First-principles data

* Sb5Se5S2 (space group C2/m): r²SCAN+D4 volume per atom 27.2 A^3/atom
* orthorhombic MgAlCrS₄ (space group Imma), (001) face: r2SCAN E_surf 0.71 J/m^2
* Hf4GeC2 (space group Cmcm): r²SCAN+rVV10 volume per atom 15.5 A^3/atom
* BiScSe3 (space group P21/m), neutral Se vacancy: r2SCAN vacancy-induced Δμ_tot 0.00 μB
* orthorhombic Ag₂PbTeS₂ (space group Imm2), (110) face: r²SCAN+rVV10 (remark: perhaps lowered by a distortion) E_surf 0.31 J/m^2
* monoclinic Ag₂CdSiS₄ (space group Pc): HSE06 calculated electronic band gap 2.57 eV [measured: Ag2CdSiS4 (Pmn21): band gap 2.56 eV (powder, diffuse reflectance)]
* Ba2SrTeO6 (space group R-3): HSE06 calculated smallest direct band-gap energy Eg,dir 5.45 eV
* rhombohedral Cu₃Mg₂SbO₆ (space group R-3c), (10-11) face: r2SCAN (remark: may be polar) E_surf 1.36 J/m^2
* Ga7Al8PbSb16 (space group P1): HSEsol magnetic moment per atom 0.00 Bohr magnetons per atom
* hexagonal Gd₅Pb₃ (space group P6₃/mcm): r²SCAN+rVV10 ρ_calc 9.73 g/cm3, formation energy with respect to competing phases -29 meV/atom, cohesive energy (E_coh) 4.56 eV atom⁻¹, DOS at the Fermi level 0.29 per eV per atom
* Hf4GaN2 (space group Cmcm): r2SCAN shear modulus G 103 GPa, elastic modulus 263 GPa
* monoclinic La₄Ti₅Si₄O₂₂ (space group C2/m): r2SCAN (remark: the magnetic order is undecided) largest atomic magnetic moment 0.68 μB, Js 0.00 T, energy gain of the FM state over the most stable alternative spin configuration -13 meV per magnetic atom